Calculations on Zr₄NiSi₄ (space group C2/m) with OFR2 yield a density of states within about 0.2 eV of the Fermi level of 0.558 states/eV per atom.
With hybrid DFT (HSE06), we obtain for Pb3ZnS4 (space group Pmm2) a calculated band gap of 1.09 eV.
Calculations on KH₂PO₃Te (space group Cm) with PBE0@PBE yield a calculated band gap of 4.85 eV.
Calculations on chalcopyrite AgGaS2 (space group I-42d) (+3.6% biaxial strain in the (100) plane) with PET-MAD-S 1.6+D3(BJ) (machine-learned potential) yield a volume of 21.5 Å³ per atom. In the lab, unstrained AgGaS2 (I-42d) shows a volume of 21.30 Å³/atom (diffraction).